crystal, symmetry, case, theory, result, expt.
orthorhombic C1 N2 Nb2 W1, Amm2, "(010) surface, film thickness 8.8 Å", GGA-PBEsol, nearest-neighbor distance averaged over all atoms 2.131 Å; z_max − z_min of the slab's atomic positions 7.233 Å; shortest nearest-neighbor distance 2.005 Å, -
cubic ordered HgSe0.25S0.75, P-43m, -, GGA-PBEsol, maximum phonon frequency at Γ (simulation cell) 260.7 1/cm; mixing energy relative to HgS and HgSe in the F-43m structure 3.920 meV/atom, -
tetragonal barium manganese antimonide BaMn2Sb2, I4/mmm, -, r²SCAN, a-axis length 4.423 Å; c-axis lattice parameter 14.40 Å, "a = 4.397, c = 14.33 Å (tetragonal ThCr2Si2-type, single crystal, 300 K, single-crystal XRD)"
trigonal ordered In0.5Ga0.5S, P-3m1, "As(S) center (next to 3 Ga), with 25% arsenic", HSEsol, computed largest spacing between adjacent energy levels near the Fermi level 0.310 eV; computed electronic gap between occupied and empty levels 0.000 eV, -
monoclinic tungsten titanium oxide WTiO4, P21/c, "(001) surface, film thickness 7.5 Å", PET-MAD-S 1.6 (machine-learned potential), γ_surf 1.48 J/m2, -
ordered MoSe0.5Te1.5, -, sheet, r²SCAN, computed band-gap energy 0.00 eV, -
zinc-blende gallium bismuthide, F-43m, "(110) surface, film thickness 4.5 Å", GGA-PBEsol, E_vac − E_CBM 3.80 eV, -
tetragonal ordered PbS0.5Se0.5, P4mm, "(110) surface, film thickness 15.3 Å", HSE06@PBE, computed E_g^dir 1.214 eV, "bulk PbS0.5Se0.5 (alloy, Fm-3m): band gap 0.33 eV (300 K)"
orthorhombic zinc silicate, Pbam, "(010) surface, film thickness 9.4 Å", GGA-PBEsol, γ_surf 0.97 J/m2, -
B2 FeRh, Pm-3m, "(110) surface, 10.5 Å film", r²SCAN, E_vac − E_F 4.83 eV, -
monoclinic strontium magnesium oxide SrMgO4, P21/c, -, r²SCAN, mean atomic volume 12.0 A^3/atom, -
trigonal indium gallium aluminum arsenide InGaAlAs3, P3m1, "(11-20) surface, film thickness 4.1 Å", HSE06@PBE, computed E_g^dir 2.414 eV, -